C2H5CdN3O5S (P-1): theory against experiment

Volume. Calculations give 11 Å³/atom with r²SCAN+rVV10. Experiment gives 11.24 Å³/atom (291 K, diffraction).